crystal & space group & case & theory & remark & highest optical phonon frequency at Γ [cm-1] & measured \\
\hline
rhombohedral Sn4PdCo2 & R-3m & +2.25% biaxial strain in (0001), no Poisson relaxation & r2SCAN & without LO-TO splitting & 190 & - \\
hexagonal SnCuLa3Se7 & P63 & ε = -4.5% along [11-20], all other strain components zero & r2SCAN & without LO-TO splitting & 265 & - \\
monoclinic SnSi4Ge2C & Cm & - & PBEsol & without LO-TO splitting & 719 & - \\
tetragonal Al2Cu3Ta & P4/mmm & - & PBEsol & without LO-TO splitting & 310 & - \\
orthorhombic Al2ZnAgSr & Imm2 & - & PBEsol & without LO-TO splitting & 309 & - \\
tetragonal AgAu4Ni & P4/mmm & strained +3% in shear between [100] and [001] & r2SCAN & without LO-TO splitting & 213 & - \\
tetragonal CdBe4S5 & I-4m2 & - & PBEsol & without LO-TO splitting & 635 & - \\
Ba2LaRuO6 & R-3 & -1% uniaxial strain along [11-20] & PET-OMat-S (machine-learned potential) & not the ground state; without LO-TO splitting & 705 & - \\
tetragonal CdNa2I4 & I-42m & - & r2SCAN & without LO-TO splitting & 155 & - \\
tetragonal PdPt2Ni & P4/mmm & - & PET-OMat-S (machine-learned potential) & without LO-TO splitting & 237 & - \\
rhombohedral TeS2 & R-3m & (0001) biaxial strain, ε = -1% & PET-OMAD-S+D3(BJ) (machine-learned potential) & doubtful: it relaxed to a cell whose proportions differ from the given one's by over 8%; without LO-TO splitting & 307 & - \\
tetragonal InSc2LaN4 & I4/mmm & - & PET-OMAD-S (machine-learned potential) & without LO-TO splitting & 532 & - \\
cubic HfScBa2O6 & Fm-3m & - & PET-OMAD-S (machine-learned potential) & without LO-TO splitting & 740 & - \\
BaCu2GeSe4 & I222 & +1.5% biaxial strain in the (001) plane & r2SCAN & without LO-TO splitting & 271 & - \\
GaAs & - & - & PBEsol & without LO-TO splitting & 263 & highest zone-centre phonon = 268.2 cm⁻¹ (far-infrared ellipsometry) \\
trigonal Al2Ca2Se5 & P-3m1 & +1.5% biaxial strain in (0001), no Poisson relaxation & r²SCAN+D3(BJ) & without LO-TO splitting & 467 & - \\
triclinic ordered Ga2Te1.5Se1.5 & P1 & - & PBEsol & without LO-TO splitting & 267 & - \\
Sc4C3 & I-43d & - & SevenNet-l3i5 (machine-learned potential) & without LO-TO splitting & 657 & - \\
monoclinic CdCu2SiO4 & C2/m & - & r2SCAN & without LO-TO splitting & 775 & - \\
hexagonal AlCuCa & P-62m & - & PET-OMat-S (machine-learned potential) & without LO-TO splitting & 264 & - \\
tetragonal SnZn2Ti & P4/mmm & - & PBEsol & without LO-TO splitting & 261 & - \\
hexagonal ordered W0.75Mo0.25Se2 & P-6m2 & +2.4% biaxial strain in (0001), no Poisson relaxation & rVV10 & without LO-TO splitting & 322 & - \\
monoclinic Ga2Se2S & Cm & (100) biaxial strain, ε = -1.5% & rVV10 & without LO-TO splitting & 327 & - \\
Hg4SSeTe2 & I-42m & +2.4% uniaxial strain along [110] & BEEF-vdW & without LO-TO splitting & 198 & - \\
trigonal AlGa5N6 & P31m & - & r2SCAN & without LO-TO splitting & 707 & - \\
orthorhombic CuTiB & Cmcm & - & HSE06 & without LO-TO splitting & 891 & - \\
Cd3ZnS2Te2 & P3m1 & - & PBEsol & without LO-TO splitting & 303 & - \\
In4AsBi3 & P-43m & - & PET-OMat-S (machine-learned potential) & without LO-TO splitting & 170 & - \\
orthorhombic Cu2K2SSe & Amm2 & - & r²SCAN+D3(BJ)-ATM & without LO-TO splitting & 413 & - \\
tetragonal ZnRu2V & P4/mmm & -1% uniaxial deformation along [110] & r2SCAN & without LO-TO splitting & 272 & - \\
rhombohedral BiCa2ScO6 & R3 & - & r²SCAN+D3(BJ)-ATM & without LO-TO splitting & 683 & - \\
rhombohedral HgCaCl2 & R-3m & strained +1.12% in shear between [0001] and [11-20] & r2SCAN & without LO-TO splitting & 267 & - \\